DFT results

formula, symmetry, lab value, functional, volume per atom [Å³/atom]
BiNbO₄, Cmc2₁, BiNbO4 (P-1): volume 13.55 Å³/atom (diffraction), PBEsol, 13.7
ZnTaNbN₄, Imma, -, MACE-MPA-0 (machine-learned potential), 12.1
TaW₄Mo, P3̄m1, -, PET-OMAD-S (machine-learned potential), 15.9
CdFeGe₂O₆, C2/c, -, r2SCAN, 12.1
ordered Ga₀.₄Al₀.₆N, Imm2, -, MS-B86bl, 11.0
In₄Al₂P₂Sb₃As, Pm, -, PET-OMAD-S (machine-learned potential), 28.2
Ta₃W₄Mo, P4/mmm, -, PET-OMAD-S (machine-learned potential), 16.3
ordered SnS₀.₂₅Se₁.₇₅, Cm, -, rVV10, 26.6
Sr₃Rh₄Zn₂, C2/m, -, PET-OMAD-S (machine-learned potential), 21.5
SrTe₃, P4̄2₁m, -, AM05, 32.2
ZrTiNbN₃, C2/c, -, r2SCAN, 10.8
CaBiSe2F, P4/nmm, -, SevenNet-l3i5+D3(BJ) (machine-learned potential), 23.3
Sr₂Pd₆Sn, C2/m, -, BLYP, 22.0
BaSr3Ta4Ir4, I4mm, -, r2SCAN, 26.3
Rb₂SrSn₂Se₄, C2/m, -, PBEsol, 32.1
In₆N₂AsPSb₂, Cm, -, HSEsol, 24.4
Ta₄Cu₃, P6/mmm, -, HSE06, 15.3
CaPtGe, Imm2, CaPtGe (Pnma): volume 19.59 Å³/atom (diffraction), PET-OMAD-S (machine-learned potential), 19.4
PtTaNbS₄Se₂, Cm, -, rVV10, 20.9
CsInF3, R-3, -, r2SCAN, 20.7
Ca2IrRhZn4, Amm2, -, PET-OMat-S (machine-learned potential), 19.3
TaW₄Ir₅, P4/mmm, -, r2SCAN+rVV10, 14.9
Mn₂CoIrNi₅, Cm, -, r2SCAN, 11.8
Ga6As5Sb, Cm, -, HSE06, 24.1